formula  space group  system  theory  remark  result  experiment
CeLuK2F8  P4/mmm  -  SevenNet-0 (machine-learned potential)  -  G_Hill 25.72 GPa; E_VRH 66.27 GPa; elastic stiffness c11 109.9 GPa; elastic stiffness c12 41.38 GPa; elastic stiffness c13 25.23 GPa; elastic stiffness c33 77.49 GPa  -
TaAu₅  P6̄2m  -  hybrid DFT (HSE06)  -  calculated energy band gap 0.00 eV  -
lead zinc tungstate  I4/m  P = 12 GPa  DFT (PBEsol)  -  average volume per atom 11.8 Å³/atom  -
Ta₈BP₃  P422  -  GAM  -  DOS near EF (about ±0.4 eV) 0.518 states/eV per atom  -
Ca₂FeMoO₆  P4/mmm  -  hybrid DFT (HSE06)  doubtful  calculated energy band gap 0.00 eV  -
MgHgZn2TeSe3  Cm  Cm order with 50% unlike pairs  hybrid DFT (HSE06)  -  formation energy -0.79 eV/atom  -
Ca₈Pd₅AuZn₂  Fmm2  ordering with Fmm2 symmetry, 17% of pairs unlike  mBEEF  doubtful: it includes the strain energy of another functional's geometry  formation energy -0.66 eV/atom  -
Sr2In3GaO8  R-3m  -  GW (G0W0 from PBEsol)  -  calculated energy band gap 3.16 eV  -
MgPtPd₂  P4/mmm  -  PET-OMat-S (machine-learned potential)  -  bulk modulus B0 143 GPa  -
Ir₄Zn₃Sn  I4/mmm  -  r²SCAN+rVV10  -  formation energy -0.23 eV/atom  -
FeCo₂Zn  Fm3̄m  -  PBEsol+DMFT  -  calculated energy band gap 0.00 eV  -
Ni₂FeTaO₆  R3  -  AM05  -  net spin moment 0.50 μ_B/atom  -
half-Heusler ScAuSn  F4̄3m  -  OFR2  -  ΔE (vs. P6̄2m phase) -183.0 meV atom⁻¹  -
Ga4TaNb3O16  C2  -1.2% uniaxial strain along [001]  DFT (PBEsol)  -  effective mass of electrons 1.05 mₑ  -
zinc tin antimonide  I4̄2d  ε_[100] = +3%, uniaxial  HISS  -  calculated energy band gap 0.75 eV  unstrained ZnSnSb2 (I-42d): band gap 0.4 eV
CsAuS2  Cmcm  -  MACE-MPA-0 (machine-learned potential)  -  average volume per atom 38.8 Å³/atom  -
CmPt2  Fd-3m  -  hybrid DFT (HSE06)  -  DOS near EF (about ±0.2 eV) 0.312 states/eV per atom; spin polarization P close to the Fermi level 27.43 %; maximum local spin moment 6.933 μB  -
Mg₃Cu₃Sb₄  P4̄3m  -  PET-OMat-S (machine-learned potential)  -  lowest ω_opt(Γ) (< 0 if imaginary) 10.65 cm^-1  -
Mo₃WO₁₂  Cm  -  GW (G0W0 from HSE06)  -  calculated direct gap Eg,dir 3.510 eV  -
fluorite-type neptunium dihydride  -  under biaxial strain of +0.8% in the (001) plane  hybrid DFT (HSE06)  not the ground state  DOS near EF (about ±0.2 eV) 0.381 states/eV per atom; spin polarization P close to the Fermi level 49.69 %; maximum local spin moment 2.905 μB  -
C₁₀H₄Bi₂S₂  P2₁/c  -  r²SCAN+D3(BJ)  -  average volume per atom 14.2 Å³/atom  -
YMnFeSi₂  F222  P = 12 GPa  PBEsol+DMFT  -  largest lasting magnetic moment of any d shell in the paramagnetic regime 1.652 μB; maximum short-time (τ = 0) d-shell moment 2.401 μB  -
BePb3Te3S  R3m  on the lattice of BeHg3Te3S  DFT (PBEsol)  -  calculated energy band gap 0.00 eV  -
BaNi₂Si  Pmmn  -  PBEsol+DMFT  -  largest lasting magnetic moment of any d shell in the paramagnetic regime 0.028 μB; maximum short-time (τ = 0) d-shell moment 0.944 μB; quasiparticle mass enhancement 1.178  -
Y₄SeTe₅  C2/m  under biaxial strain of +1.2% in the (010) plane  DFT (r2SCAN)  -  average volume per atom 34.8 Å³/atom  -
wurtzite-derived Zn₂PN₃  -  +2.4% [100] uniaxial strain, lateral dimensions fixed  DD-r²SCANH  -  calculated energy band gap 4.48 eV  unstrained Zn2PN3 (Cmc21): band gap 3.7 eV (powder, diffuse reflectance)
BaSrSbI  R3m  -  PBEsol+D3(BJ)  -  calculated direct gap Eg,dir 0.936 eV  -
Ca₂SnMg₂Se₅  I4mm  -  MACE-MPA-0 (machine-learned potential)  -  lowest ω_opt(Γ) (< 0 if imaginary) 31.14 cm^-1  -
IrAlO₄  I4₁md  P = 10 GPa  hybrid DFT (HSE06)  -  calculated energy band gap 0.00 eV  -
A15 V₃Au  -  ε_[110] = +1%, uniaxial  DFT (PBEsol)  -  DOS near EF (about ±0.2 eV) 1.754 states/eV per atom; E(ε) − E(0) 0.664 meV atom⁻¹; uniaxial stress (+ tensile, − compressive) 1.627 GPa  -
Fe₃IrN  Pm3̄m  -  RPA@PBEsol  doubtful: it includes the strain energy of another functional's geometry  formation energy -0.01 eV/atom  -
C₁₀H₆Ga₂F₄N₄  C2/m  ε_[001] = +3%, uniaxial  mTASK  -  calculated energy band gap 4.84 eV  -